DFT results

We ran LDA on C8Co5 (space group F-43m) and found that its net spin moment is 0.00 μB/atom.
We ran r²SCAN on HfSi4Ti2V (space group Pmm2) and found that its heat of formation is -0.44 eV atom⁻¹.
Experimentally, unstrained CoPt (P4/mmm) has a volume of 13.34 Å³/atom (diffraction). When L11 CoPt (space group R-3m) (-1.5% uniaxial strain along [0001]) is calculated with SevenNet-0 (machine-learned potential), the cell volume per atom is 13.6 Å^3/atom.
We ran CHGNet 0.3.0 (machine-learned potential) on gamma-FeH2Ti (space group Cmmm) (-2.4% biaxial strain in the (001) plane) and found that its strain energy is 6.177 meV atom⁻¹ and its avg. in-plane stress (+ = tension) is -5.160 GPa.
When CoIrSi2 (space group P2_1) (+3.6% biaxial strain in the (001) plane) is calculated with MACE-MPA-0+D3(BJ) (machine-learned potential), the cell volume per atom is 12.2 Å^3/atom.
When GaInTe3 (space group C2/m) is calculated with PBEsol, the cell volume per atom is 30.5 Å^3/atom.
We ran PET-OMat-S (machine-learned potential) on GaInSb2 (space group P3m1) (-1% biaxial strain in the (0001) plane) and found that its cell volume per atom is 32.9 Å^3/atom.
We ran PBEsol on Si11Sn (space group C222) and found that its cell volume per atom is 16.0 Å^3/atom.
When AsMn2P2 (space group P6_3/mmc) (+2.25% biaxial strain in the (11-20) plane) is calculated with LDA, the DOS within ~0.2 eV of E_F is 0.736 states/eV per atom.
When Hf2N5Ti2Zr (space group R3m) (+0.75% biaxial strain in the (0001) plane) is calculated with LDA, the cell volume per atom is 10.5 Å^3/atom.
We ran PBE on La2GaInO6 (space group R-3) and found that its calculated density is 6.971 g cm⁻³, its average nearest-neighbour interatomic distance is 2.103 angstrom, its lattice constant a is 5.788 angstrom, its cell length c is 13.75 angstrom and its mean In-site bond distance (CN = 6) is 2.169 angstrom.
We ran r²SCAN on Ge3Sn (space group P-4m2) and found that its cell volume per atom is 25.8 Å^3/atom.
When As2N2Nb3Ta (space group Cm) is calculated with PBE, the cell volume per atom is 14.4 Å^3/atom.
When C2GeSn (space group Cm) (-0.5% biaxial strain in the (001) plane) is calculated with optB88-vdW, the hole eff. mass (directional harmonic avg.) is 0.377 m_0.
We ran PET-OMat-S (machine-learned potential) on Ta3WO8 (space group Cmmm) and found that its incompressibility is 219 GPa.
When sinoite (N2OSi2) (+1% uniaxial strain along [100]) is calculated with LDA, the largest Si–ligand distance in the first coordination shell is 1.727 angstrom and the mean transverse strain ε_trans is -0.227 %.
When CdZnSe2 (space group P-4m2) (+2% biaxial strain in the (001) plane) is calculated with LDA, the hole eff. mass (directional harmonic avg.) is 0.140 m_0.
We ran PBEsol on BeZnS2 (space group R3m) (+1% biaxial strain in the (0001) plane) and found that its static k value is 8.4.
When CrN2Ti (space group R-3m) is calculated with PBEsol, the cell volume per atom is 8.9 Å^3/atom.
When AlGa5N4P2 (space group P3m1) (-4.5% biaxial strain in the (0001) plane) is calculated with r²SCAN, the DOS within ~0.4 eV of E_F is 0.098 states/eV per atom.
In experiments on BaO4S (barite, Pnma), the shear modulus is 22.3 GPa (isotropic polycrystal average) and the Young's modulus is 57.8 GPa (polycrystal, natural massive barite). We ran PBEsol on high-temperature cubic BaO4S and found that its Voigt–Reuss–Hill shear modulus is 22.84 GPa, its modulus of elasticity (Hill average) is 59.52 GPa, its c11 is 73.58 GPa, its c12 is 38.82 GPa and its c44 is 27.41 GPa.
When cubic RuSe2 is calculated with r2SCAN+D3(BJ)-ATM, the Voigt–Reuss–Hill shear modulus is 105.7 GPa, the modulus of elasticity (Hill average) is 258.1 GPa, the c11 is 344.3 GPa, the c12 is 59.01 GPa and the c44 is 86.33 GPa.
We ran PBE+D3(BJ) on CdPTe3 (space group C2/m) (+3.6% biaxial strain in the (001) plane, other dimensions held) and found that its average electron effective mass is 0.13 m_0.
When CdO6Sn4Zn (space group Cm) is calculated with PBE, the cell volume per atom is 18.1 Å^3/atom.
When Ge2PbSe3 (space group P-3m1) is calculated with PET-MAD-S 1.6 (machine-learned potential), the Voigt–Reuss–Hill shear modulus is 32.20 GPa, the modulus of elasticity (Hill average) is 80.92 GPa, the c11 is 96.06 GPa, the c12 is 27.69 GPa, the c13 is 41.81 GPa and the c33 is 83.91 GPa.
We ran PBEsol on Mn2CuCdSb2 (space group R3m) and found that its DOS within ~0.2 eV of E_F is 0.514 states/eV per atom, its spin polarization near the Fermi level is -23.81 % and its largest local spin magnetic moment μ_spin is 3.838 Bohr magnetons.
We ran LAK on Al4CoMnNi4 (space group P4mm) (+3% biaxial strain in the (001) plane) and found that its DOS within ~0.2 eV of E_F is 0.390 states/eV per atom, its spin polarization near the Fermi level is -11.98 % and its largest local spin magnetic moment μ_spin is 3.621 Bohr magnetons.
We ran r²SCAN on 2H-CSi (space group P6_3mc) (remark: doubtful: it includes the strain energy of another functional's geometry) and found that its E − E(P3m1) is 2.99 meV atom⁻¹.
We ran PBE on CdO (space group Fm-3m) and found that its highest Gamma-point phonon wavenumber of the calculated cell is 421.0 cm^-1.
We ran LDA on HfAgTeSe (space group R3m) (at 8 GPa) and found that its calculated band gap E_g is 0.00 eV.
When FeIP (space group Pmn2_1) (-2% uniaxial strain along [010]) is calculated with revPBE, the cell volume per atom is 18.9 Å^3/atom.
Experiment gives InF3 (R-3c) a volume of 15.19 Å³/atom (diffraction). We ran CHGNet 0.3.0 (machine-learned potential) on InF3 (space group R-3c) and found that its cell volume per atom is 15.2 Å^3/atom.